NbAs2 (C2/m) / N12 (remark: without LO-TO splitting) / highest zone-center phonon 307 cm⁻¹; vs observed: highest zone-centre phonon 300 cm⁻¹ (monoclinic, single crystal, 10 K, polarized Raman scattering)
PbHfSe3 (P-1, #2) / r2SCAN (remark: without LO-TO splitting) / highest zone-center phonon 218 cm⁻¹
HfZrZnAg (P4mm, #99) / PBEsol (remark: without LO-TO splitting) / highest zone-center phonon 193 cm⁻¹
Cs2AgTaSe4 (Fddd, #70) / r2SCAN (remark: without LO-TO splitting) / highest zone-center phonon 282 cm⁻¹
Ta5Fe (P4/mmm, #123), biaxially strained by +1.2% in the (100) plane / EAM (force field) (remark: without LO-TO splitting) / highest zone-center phonon 200 cm⁻¹
Zr3FeO (Pm-3m), on the lattice of Zr3TiO / PET-OMat-S (machine-learned potential) (remark: without LO-TO splitting) / highest zone-center phonon 490 cm⁻¹
V9Ti2Re (Cmmm, #65), +3% (010) biaxial strain, out-of-plane dimension fixed / PBEsol (remark: without LO-TO splitting) / highest zone-center phonon 248 cm⁻¹
ZnO (F-43m), +2.4% uniaxial strain along [001], other dimensions held / PET-OMAD-S (machine-learned potential) (remark: without LO-TO splitting) / highest zone-center phonon 368 cm⁻¹; vs observed: ZnO (P63mc): highest zone-centre phonon 552 cm⁻¹ (the silent B1 mode, at 10 K, by inelastic neutron scattering, on a single crystal)
Sn2GeSiO8 (C2/m, #12) / rigid-ion Morse (force field) (remark: without LO-TO splitting) / highest zone-center phonon 929 cm⁻¹
TaVMn4Ga2 (I4/mmm, #139) / PBEsol (remark: doubtful; without LO-TO splitting) / highest zone-center phonon 310 cm⁻¹
TiMo2Ru3 (P4/mmm, #123) / PBEsol (remark: without LO-TO splitting) / highest zone-center phonon 282 cm⁻¹
Hg3Zn2Se2Te3 (Imm2, #44) / SevenNet-0 (machine-learned potential) (remark: without LO-TO splitting) / highest zone-center phonon 170 cm⁻¹
Cu3AuSn2 (P-3m1, #164) / PBEsol (remark: without LO-TO splitting) / highest zone-center phonon 178 cm⁻¹
BaSrTiS4 (P2_1/m, #11) / MACE-MPA-0 (machine-learned potential) (remark: without LO-TO splitting) / highest zone-center phonon 462 cm⁻¹
MgRuGa (Pmmm, #47), biaxially strained by +2.4% in the (100) plane / HISS (remark: without LO-TO splitting) / highest zone-center phonon 287 cm⁻¹
Ag2PbCdCl6 (R3, #146) / LDA (remark: without LO-TO splitting) / highest zone-center phonon 266 cm⁻¹